Calculated properties

| Formula | Symmetry | System | measured | Functional | Remark | Result |
|---|---|---|---|---|---|---|
| NbRuP | Pnma | (010) surface, 7.4 Å film | - | PBEsol | - | surface formation energy 2.93 J/m^2 |
| MgO3Se | Pnma | (1 0 0) surface, 5.9 Å slab | - | TASK | - | E_vac − E_VBM 6.82 eV |
| AgAsCu2Se4 | Fmm2 | - | - | HISS | - | V/N 22.8 Å³/atom |
| yttrium nickel telluride (Y3NiTe) | P21/m | - | - | PBEsol | - | computed VBM–CBM gap 0.00 eV |
| Co2TlSe2 | I4/mmm | (101) surface, 3.6 Å film | - | PBEsol | - | D(E) averaged from about 0.2 eV below to about 0.2 eV above EF 0.917 states/eV per atom |
| Ca3ZnIn4N4 | I4mm | - | - | r2SCAN | doubtful: the cell and its end members may not have kept one structure | E_mix (ref. CaInN and ZnInN, both P4/nmm) 52.25 meV per atom |
| intermetallic MoCo5Pt6 | Immm | (0 0 1) surface, 11.3 Å slab | - | EAM (force field) | - | surface formation energy 2.42 J/m^2 |
| tin selenide (SnSe) | P21/m | sheet, 4-layer stack | SnSe (orthorhombic (GeS-type, Pnma)): ionisation energy = 4.92 eV ((100) face, XPS secondary cut-off) | r2SCAN+rVV10 | doubtful: the cells may differ in a second way, such as a distortion that only some of them made, so their differences needn't come from the stated change | E_vac − E_VBM 4.39 eV |